We ran r²SCAN on OsRh<sub>36</sub>Sn<sub>23</sub> [R3] and found that its bulk modulus is 162 GPa.
We ran r²SCAN on Mg<sub>18</sub>Zn<sub>8</sub>TiO<sub>27</sub> [R-3m] and found that its bulk modulus is 169 GPa.
We ran r2SCAN+U on CrVMoO<sub>7</sub> [P-1] and found that its bulk modulus is 87 GPa.
We ran r2SCAN+D4 on BiSc<sub>2</sub>I<sub>2</sub> [R-3m] and found that its bulk modulus is 24 GPa.
When La<sub>5</sub>NiAu<sub>2</sub> [Pbam] is calculated with r2SCAN+rVV10, the bulk modulus is 52 GPa.
When Hg2GeSiAs4 [I-4] is calculated with r2SCAN+rVV10, the bulk modulus is 67 GPa.
We ran r2SCAN+rVV10 on K6Na3AlSb4 [P63/mmc] and found that its bulk modulus is 20 GPa.
We ran r²SCAN on Mg<sub>2</sub>C<sub>3</sub> (magnesium sesquicarbide) [Pnnm] and found that its bulk modulus is 96 GPa. Measurements on Mg2C3 (C2/m) find a bulk modulus of 103 GPa (powder, X-ray diffraction in a diamond anvil cell).
We ran r2SCAN+rVV10 on ScPtGe [Pnma] and found that its bulk modulus is 152 GPa.
When Gd<sub>2</sub>PdAl<sub>3</sub> [P2<sub>1</sub>/m] is calculated with r²SCAN, the bulk modulus is 85 GPa.
When rhombohedral antimony [R-3m] is calculated with r²SCAN, the bulk modulus is 34 GPa. When it is measured, the bulk modulus is 36.9 GPa (piston displacement).
When In<sub>2</sub>TeSe<sub>2</sub> [R-3m] is calculated with r²SCAN, the bulk modulus is 26 GPa.
We ran r²SCAN on DyCoSi [Pnma] and found that its bulk modulus is 96 GPa.
We ran r²SCAN on Sn<sub>7</sub>Ge<sub>16</sub>WO<sub>48</sub> [C2] and found that its bulk modulus is 74 GPa.
When A-site-ordered perovskite SrCu<sub>3</sub>Ru<sub>4</sub>O<sub>12</sub> is calculated with r²SCAN, the bulk modulus is 234 GPa.
When Pt<sub>5</sub>Ge [C2/m] is calculated with r²SCAN, the bulk modulus is 237 GPa.
We ran r2SCAN+rVV10 on Sn<sub>3</sub>SbSe<sub>6</sub> [P2<sub>1</sub>/m] and found that its bulk modulus is 32 GPa.
When Ba<sub>16</sub>RhZr<sub>3</sub>Ti<sub>12</sub>O<sub>48</sub> [R3m] is calculated with r²SCAN, the bulk modulus is 134 GPa.
We ran r2SCAN+rVV10 on face-centered cubic rhodium and found that its bulk modulus is 295 GPa. Experiment gives it a bulk modulus of 270.5 GPa (fcc).
We ran r2SCAN+rVV10 on NaBaSn [Pnma] and found that its bulk modulus is 21 GPa.
When CsCl-type ScPd is calculated with GGA-PBEsol, the bulk modulus is 124 GPa.
We ran r2SCAN+rVV10 on MnB<sub>11</sub>S<sub>12</sub>O<sub>54</sub> [P1] and found that its bulk modulus is 37 GPa.
When Mg<sub>3</sub>ZnCr<sub>8</sub>F<sub>48</sub> [P-1] is calculated with r2SCAN+U+rVV10, the bulk modulus is 26 GPa.
When La<sub>12</sub>Ni<sub>23</sub>Rh<sub>36</sub>Au [P-6m2] is calculated with r²SCAN, the bulk modulus is 175 GPa.